Computed values

Fe₂Co (Fmmm, orthorhombic) by r2SCAN => density of electronic states g(E) within roughly 0.2 eV on either side of the Fermi level 0.429 states/eV per atom, average electron speed at the Fermi level 5.336 10⁵ m/s, spin polarization near the Fermi level -40.82 %, maximum spin magnetic moment on a single atom 2.680 μ_B
Na4HgAs2 (R-3m), on the lattice of Na4HgP2 by PBEsol (remark: doubtful) => average ε_∞ 6.958, n_avg (long-wavelength limit, mean over directions) 2.638
ZrMoN₂ (P6̄m2, hexagonal) by PET-MAD-S 1.6 (machine-learned potential) => heat of formation -1.1 eV per atom
Na₃OI (Pm3̄m, cubic), -2.4% equibiaxial strain in (001) by r2SCAN => calculated E_g 2.7 eV
CdMnSSe (Cm, monoclinic) by SevenNet-0 (machine-learned potential) => polycrystalline shear modulus in the Voigt-Reuss-Hill approximation 11.75 GPa, Hill-averaged Young's modulus 32.59 GPa, Poisson's ratio from the Hill-averaged bulk and shear moduli 0.387, longitudinal sound speed in the polycrystalline material 3.791 km s⁻¹, shear sound speed (polycrystalline) 1.626 km s⁻¹, Debye temperature from elastic constants 184.6 K
rocksalt titanium(IV) carbide (Fm3̄m, cubic) by RPBE (remark: without LO-TO splitting) => highest phonon wavenumber at q = 0 (without LO–TO splitting) 496 cm-1
zincblende zinc monosulfide by LDA => total (electronic + ionic) dielectric constant 9; vs experiment: static permittivity 8.9 (300 K, oscillator fit to infrared reflectivity)
columbium (Nb) by RPBE => bulk modulus B_0 166 GPa; vs experiment: bulk modulus 163.78 GPa (298 K)
AgAu₂In (F4̄3m, cubic) by r2SCAN => heat of formation -0.1 eV per atom
ZrO2 (Pbcn) by HSE06@PBE => calculated minimum vertical band gap 5.808 eV; vs experiment: ZrO2 (monoclinic, P21/c): smallest direct gap 5.3 eV (electron energy loss spectroscopy)
ordered In₀.₅Ga₀.₅P (P3m1, trigonal) by r2SCAN+D3(BJ) => calculated minimum vertical band gap 1.089 eV; vs experiment: In0.5Ga0.5P (alloy, F-43m): band gap 1.9 eV (295 K)
Pt3Cu (Pmmm), at 10 GPa by PBEsol => density of electronic states g(E) within roughly 0.2 eV on either side of the Fermi level 1.339 states/eV per atom